{"formula": "RhCuAl2", "sg": "P4mm, tetragonal", "case": "-1% biaxial strain parallel to (001)", "xc": "PBE", "V/N [Å^3/atom]": 13.9}
{"formula": "GdAuSb2", "sg": "P4/nmm, tetragonal", "xc": "PBE", "electronic DOS in a window of about ±0.2 eV centered on the Fermi energy [states/eV per atom]": 0.315, "spin polarisation near the Fermi level [%]": -8.36, "maximum atom-resolved spin moment [μB]": 7.069}
{"formula": "SnZnSSe", "sg": "R3m", "xc": "MACE-MPA-0 (machine-learned potential)", "remark": "doubtful: it relaxed to a cell whose proportions differ from the given one's by over 8%; without LO-TO splitting", "highest optical phonon frequency at Γ [1/cm]": 299}
{"formula": "Ta3VC2", "sg": "P6_3/mmc, hexagonal", "xc": "revTPSS", "electronic DOS in a window of about ±0.4 eV centered on the Fermi energy [states/eV per atom]": 0.584, "spin polarisation near the Fermi level [%]": 0.07, "maximum atom-resolved spin moment [μB]": 1.387}
{"formula": "Cs4Si3Se3", "sg": "Fmm2", "xc": "AM05", "electronic DOS in a window of about ±0.2 eV centered on the Fermi energy [states/eV per atom]": 0.271}
{"formula": "RuCoPtSi6", "sg": "Imm2, orthorhombic", "case": "+1.5% biaxial strain parallel to (100)", "xc": "LAK", "V/N [Å^3/atom]": 14.6}
{"formula": "TiMo3N4", "sg": "P2/m", "case": "+0.8% biaxial strain in the (001) plane", "xc": "SevenNet-l3i5 (machine-learned potential)", "V/N [Å^3/atom]": 10.2}
{"formula": "Fe2PtNi", "sg": "Cmmm, orthorhombic", "case": "uniaxial strain ∥ [001]: -1%", "xc": "PBEsol", "magnetization M [μB per atom]": 1.64}
{"formula": "ordered Ge0.25Si0.75O2", "sg": "C2, monoclinic", "case": "+2% biaxial strain parallel to (001)", "xc": "r²SCAN", "direction-averaged hole mass m_h (harmonic mean) [m0]": 2.334}
{"formula": "BaSrHfZrO6", "sg": "F-43m, cubic", "xc": "r²SCAN", "remark": "doubtful", "direction-averaged hole mass m_h (harmonic mean) [m0]": 1.262}
{"formula": "rock-salt NaCl", "sg": "Fm-3m", "xc": "PBE", "V/N [Å^3/atom]": 23.0, "observed": "volume 21.99 Å³/atom (293 K, diffraction)"}
{"formula": "ordered Ta0.5Nb0.5N", "sg": "Cm, monoclinic", "case": "-1% biaxial strain parallel to (010)", "xc": "r²SCAN", "computed energy gap [eV]": 0.00}
{"formula": "ZrTiSn2Te8", "sg": "P2/m", "xc": "PBE", "electronic DOS in a window of about ±0.4 eV centered on the Fermi energy [states/eV per atom]": 0.551}
{"formula": "Sr2ZrSnO6", "sg": "P4/mmm, tetragonal", "case": "pressure: 9 GPa", "xc": "PBE0@PBE", "computed min. direct gap [eV]": 5.731}
{"formula": "Cu2WS4", "case": "sheet, +1% uniaxial strain in its plane, at right angles to a shortest lattice vector", "xc": "PET-OMat-S (machine-learned potential)", "remark": "without LO-TO splitting", "highest optical phonon frequency at Γ [1/cm]": 442}
{"formula": "VMoN2", "sg": "P-3m1, trigonal", "xc": "revPBE", "V/N [Å^3/atom]": 9.5}
{"formula": "In2AlN2As", "sg": "Pm, monoclinic", "case": "-0.8% biaxial strain parallel to (010)", "xc": "revPBE", "electronic DOS in a window of about ±0.4 eV centered on the Fermi energy [states/eV per atom]": 0.095}
{"formula": "ordered Sn0.5Si0.5C", "sg": "P6_3mc, hexagonal", "xc": "revPBE", "conduction-band effective mass [m0]": 0.31}
{"formula": "NaBiPb2O6", "sg": "P4mm, tetragonal", "xc": "r²SCAN", "computed energy gap [eV]": 0.63}
{"formula": "Ru3Co6Cu5", "sg": "P3m1, trigonal", "case": "uniaxial strain ∥ [0001]: +1%", "xc": "PET-OMat-S (machine-learned potential)", "strain energy [meV per atom]": 0.954, "stress along the uniaxial loading direction (positive for tension) [GPa]": 2.539}
{"formula": "BiSb7Te12", "sg": "R3m, rhombohedral", "case": "-1% biaxial strain parallel to (0001)", "xc": "PBE+D3(BJ)", "strain energy [meV per atom]": 1.434, "average in-plane stress (tensile positive) [GPa]": -0.722}
{"formula": "TiSn3S5Se3", "sg": "P3m1, trigonal", "case": "uniaxial strain ∥ [1-100]: +1.2%", "xc": "PBE+D3(BJ)", "remark": "doubtful: the cells may differ in a second way, such as a distortion that only some of them made, so their differences needn't come from the stated change", "computed min. direct gap [eV]": 0.400}
{"formula": "Mg2Hg2Se3Te", "sg": "Cm, monoclinic", "xc": "HSE06@PBE", "computed min. direct gap [eV]": 0.990}
{"formula": "CdCl2", "sg": "R-3m", "case": "+4.5% shear strain between [1-100] and [0001]", "xc": "PBEsol+D3(BJ)", "strain energy [meV per atom]": 1.141, "σ_shear [GPa]": 0.320}
{"formula": "FeSi-type RuSi", "case": "+3.6% biaxial strain parallel to (001)", "xc": "LDA", "strain energy [meV per atom]": 29.90, "average in-plane stress (tensile positive) [GPa]": 9.993}
{"formula": "PbCd2S3", "sg": "Cmmm, orthorhombic", "xc": "PBEsol", "electronic DOS in a window of about ±0.2 eV centered on the Fermi energy [states/eV per atom]": 0.125}
{"formula": "RuIrGeSi", "sg": "P4mm, tetragonal", "case": "+0.5% biaxial strain parallel to (001)", "xc": "PBEsol", "electronic DOS in a window of about ±0.2 eV centered on the Fermi energy [states/eV per atom]": 0.503, "mean carrier speed at the Fermi energy [10⁵ m/s]": 4.661, "strain energy [meV per atom]": 0.688, "average in-plane stress (tensile positive) [GPa]": 1.549}
{"formula": "Ge7Si5", "sg": "Cm, monoclinic", "case": "-1.2% biaxial strain parallel to (001)", "xc": "PBEsol", "length of lattice vector a [Å]": 12.92, "b lattice parameter [Å]": 3.904, "c lattice constant [Å]": 11.21, "ρ [g/cm³]": 4.209, "average nearest-neighbor distance ⟨d_NN⟩ [Å]": 2.373, "shortest Ge–neighbor distance in the first coordination shell [Å]": 2.384}
{"formula": "MnFe4Co2", "sg": "Fmm2", "xc": "PBE", "electronic DOS in a window of about ±0.2 eV centered on the Fermi energy [states/eV per atom]": 0.975, "spin polarisation near the Fermi level [%]": -3.62, "maximum atom-resolved spin moment [μB]": 2.655}
{"formula": "RuIr3Ni2Si3", "sg": "P3m1, trigonal", "xc": "MACE-MPA-0 (machine-learned potential)", "elastic stiffness coefficient c44 [GPa]": 38.00, "Poisson's ratio (Voigt–Reuss–Hill average)": 0.409, "longitudinal wave velocity of the polycrystalline aggregate [km s⁻¹]": 4.606, "transverse sound velocity v_t of the polycrystalline aggregate [km s⁻¹]": 1.809, "Debye temperature derived from elastic moduli [K]": 250.8}
{"formula": "LiICl2", "sg": "R-3m, rhombohedral", "case": "pressure: 1.5 GPa", "xc": "HSE06@PBE", "computed energy gap [eV]": 2.35}
{"formula": "HgZn5S5Te", "sg": "P3m1, trigonal", "xc": "Stillinger-Weber (force field)", "compression modulus [GPa]": 86}